DFT results

VSnTe4 (vanadium tin telluride) (P2/m), +1.5% shear strain between [100] and [010]
functional: rVV10
calculated band gap: 0.00 eV

intermetallic Li2AuAgSn2 (P-6m2), +2% biaxial strain in the (0001) plane, other dimensions held
functional: RPBE+D3
calculated band gap: 0.00 eV

InAlO3 (indium aluminum oxide) (R-3c)
functional: DFT (LDA)
calculated band gap: 2.33 eV

Li9NP2 (R-3m)
functional: HSE06@PBE
calculated band gap: 1.76 eV

ordered RbCl0.5Br0.5 (P4/mmm), +3% biaxial strain in the (001) plane, other dimensions held
functional: HSE06@PBE
calculated band gap: 5.06 eV

ordered Si2.5Ge0.5N4 (Pm), +4.5% biaxial strain in the (001) plane, other dimensions held
functional: DFT-PBE
calculated band gap: 2.95 eV

TiO2 (titanium oxide) (Pbcn), on the lattice of GeO2
functional: DFT-PBEsol
calculated band gap: 2.64 eV
experiment: TiO2 (Pbcn): optical gap = 3.18 eV (nanostructure, roughly, taken as an indirect gap, at an unstated temperature, by EELS and diffuse reflectance, on a nanocrystalline powder)

Al2B3N5 (Cm), -3% biaxial strain in the (001) plane
functional: hybrid DFT (HSE06)
calculated band gap: 3.75 eV